DFT results

GGA-PBEsol run on MgZn₂O₃ [R3, #146], under an applied pressure of 15 GPa finished: ΔV/V_0 = -8.674 %
GGA-PBE run on CuAlSSe [R3m, #160] finished: calculated minimum direct band gap = 0.335 eV
GW (G₀W₀@PBE) run on TlGeI3 [R3m] finished: calculated minimum direct band gap = 1.439 eV
GGA-PBE run on ordered In₀.₇₅Ga₀.₂₅P [R3m, #160] finished: formation energy per atom = -0.25 eV/atom
GGA-PBE run on Ni3Cu3Sn2 [R-3m] finished: mean atomic volume = 13.7 A^3/atom
B3PW91 run on zinc-blende AlAs [F-43m], at 1 GPa finished: calculated minimum direct band gap = 3.409 eV; vs observed: AlAs (F-43m) at ambient pressure: smallest direct gap = 3.1 eV (300 K, at Gamma)
WC run on Pd4GeSi [Pmmn] finished: near-Fermi-level density of states (DOS, window half-width ≈ 0.4 eV) = 0.467 states/eV per atom
r²SCAN run on CoAgSnSb [Pmn21] finished: net spin moment = 0.26 Bohr magnetons per atom
GGA-PBE run on Ga₅AlP₆ [Cm, #8], under uniaxial strain of -3% in the [010] direction finished: d_max from P to its first coordination shell = 2.383 Å, average transverse strain = 0.655 %
PET-OMAD-S (machine-learned potential) run on ScAlGaN₃ [P3m1, #156] finished: incompressibility = 225 GPa
GGA-PBEsol run on TaSbO₅ [P1, #1], ordered P1 structure with 33% unlike-atom pairs finished: E − E(Pm ordering) = -16.30 meV per atom
PW91 run on TaSTe [F-43m] (remark: doubtful) finished: near-Fermi-level density of states (DOS, window half-width ≈ 0.4 eV) = 0.656 states/eV per atom
r²SCAN run on SrCu₂Ga [R3̄m, #166], under uniaxial strain of +1% in the [0001] direction finished: cell length a = 4.244 Å, lattice constant c = 16.11 Å, density ρ = 5.639 g cm⁻³, mean NN distance = 2.613 Å, d_min(Cu–first shell) = 2.474 Å, d_max from Cu to its first coordination shell = 2.545 Å; vs observed: unstrained SrCu2Ga (R-3m): a = 4.271, c = 15.925 Å (diffraction)
RPBE run on B2 cobalt aluminide finished: formation energy per atom = -0.58 eV/atom; vs observed: formation enthalpy = -26.4 kcal/mol (298 K)
rSCAN run on Cd₃Zn₃C₂Te₂ [Cmm2, #35] (remark: doubtful: it includes the strain energy of another functional's geometry) finished: formation energy per atom = 0.40 eV/atom
vdW-DF run on NiO [R-3m] finished: net spin moment = 0.00 Bohr magnetons per atom
GGA-PBE run on Zn₂GaAl₃O₈ [R3̄m, #166] (remark: doubtful) finished: m_h* (harmonic average over directions) = 0.828 m_0
GGA-PBEsol run on ordered Mg₀.₅Zn₀.₅O [Pm, #6] finished: cell length a = 5.583 Å, cell parameter along the b axis = 3.236 Å, lattice constant c = 7.880 Å, density ρ = 4.258 g cm⁻³, mean NN distance = 1.970 Å, angle β between the conventional lattice vectors a and c = 90.18 deg
PET-OMat-S (machine-learned potential) run on niobium arsenide (NbAs) [I4₁md, #109], at the lattice parameters of NbP finished: c44 = 101.0 GPa, Poisson's ratio (Voigt–Reuss–Hill average) = 0.320, longitudinal acoustic velocity (polycrystalline average) = 6.719 km/s, shear sound speed (polycrystalline) = 3.460 km/s, θ_D from elastic constants = 456.3 K; vs observed: unstrained NbAs (Weyl semimetal phase, I41md): Debye temperature = 450 K (single crystal, calorimetric, thermal relaxation calorimetry)
r²SCAN run on YLu₂AlN₄ [R3m, #160] finished: conduction-band effective mass = 0.25 m_0
GGA-PBEsol run on TiNb₃Cu₆Al₂ [P3̄m1, #164], at the lattice parameters of TiNb₃Ru₆Al₂ finished: near-Fermi-level density of states (DOS, window half-width ≈ 0.4 eV) = 0.750 states/eV per atom
GGA-PBEsol run on high-temperature hexagonal cesium trichlorocuprate(II), under an applied pressure of 1 GPa finished: near-Fermi-level density of states (DOS, window half-width ≈ 0.2 eV) = 0.831 states/eV per atom, spin polarisation in the vicinity of the Fermi level = -89.60 %, maximum local spin moment = 0.474 Bohr magnetons; vs observed: CsCuCl3 (hexagonal, P6122) at ambient pressure: ordered moment = 0.58 μB (for Cu, 4.2 K)
PET-MAD-S 1.6 (machine-learned potential) run on Hf₂ZrNb₂N₅ [I4mm, #107], (100) biaxial strain, ε_∥ = +1.6%, ε_⊥ = 0 finished: energy relative to the unstrained structure = 9.483 meV per atom, direction-averaged in-plane stress σ_ip (positive for tension) = 8.035 GPa
GGA-PBE run on trigonal Se [P3121] (remark: without LO-TO splitting) finished: top zone-centre optical mode = 226 cm-1; vs observed: highest zone-centre phonon = 233 cm⁻¹ (trigonal, vibrational spectroscopy)
DFT-LDA run on PbCdSe₂ [P6̄m2, #187] finished: mean atomic volume = 31.4 A^3/atom
DFT-LDA run on HgZn₃S₂Se₂ [Cm, #8] finished: m_h* (harmonic average over directions) = 0.154 m_0
r²SCAN run on HfNbTiO6 [Imm2] finished: net spin moment = 0.11 Bohr magnetons per atom
GGA-PBE run on PdBi [P63/mmc] finished: near-Fermi-level density of states (DOS, window half-width ≈ 0.2 eV) = 0.468 states/eV per atom, Fermi-surface average of v_F = 8.488 10⁵ m/s
rev-vdW-DF2 run on Mg₂PCl [R3m, #160] finished: cell length a = 4.222 Å, lattice constant c = 20.36 Å, density ρ = 1.823 g cm⁻³, mean NN distance = 2.470 Å
PBE+D3(BJ) run on SiC₃ [Pmm2, #25] finished: calculated band-gap energy = 0.00 eV
DFT-LDA run on AlB₂N₃ [Cm, #8], under an applied pressure of 6 GPa finished: mean atomic volume = 8.4 A^3/atom
GGA-PBEsol run on caesium telluride (Cs₂Te) [Fm3̄m, #225] finished: calculated band-gap energy = 1.89 eV; vs observed: Cs2Te (Pnma): band gap = 3.3 eV